BaSrW$_2$O$_8$ [I$\bar{4}$, No. 82], ε$_{biax}$ = +2.25% in the (001) plane by PET-OMat-S (machine-learned potential) => volume 16.9 Å3/atom
cubic BaZrO3 [Pm-3m], at 4 GPa by MACE-MPA-0 (machine-learned potential) => volume 15.0 Å3/atom [expt.: BaZrO3 (Pm-3m) at ambient pressure: volume 14.73 Å³/atom (diffraction)]